Computed values

formula, space group, system, method, result, experiment
AlGaNSb, Cc, -, DFT-HSE06, calculated band gap 1.14 eV, -
Sc6Al2CN, Fm-3m, -, DFT-PBEsol, energy of formation -0.91 eV per atom, -
RbLiTlSb, R3m, -, DFT-r2SCAN, calculated smallest direct gap 1.130 eV, -
Na2CdTe2, P3m1, -, BLYP, mean electron mass 0.10 electron masses, -
ZnGeO3, Amm2, "+2.4% uniaxial strain along [010], other dimensions held", DFT-PBEsol, calculated band gap 1.32 eV, -
rhombohedral LaFeO3, R-3c, -, vdW-DF-cx, density of states within about 0.2 eV of the Fermi level 0.535 states/eV per atom; spin polarisation near the Fermi level -64.49 %; largest spin moment on one atom 2.543 μB, "LaFeO3 (orthorhombic perovskite, Pnma): ordered moment = 4.6 μB (for Fe)"
F₆GaV, R3̄, "(0001) in-plane biaxial strain of +2.25%, no out-of-plane cell relaxation", SevenNet-l3i5 (machine-learned potential), lowest optical phonon at the zone centre (negative if imaginary) -41.60 cm⁻¹, -
AlGa₂P₂Sb, Cm, -2% (100) biaxial strain, DFT-r2SCAN, volume 22.3 Å³ per atom, -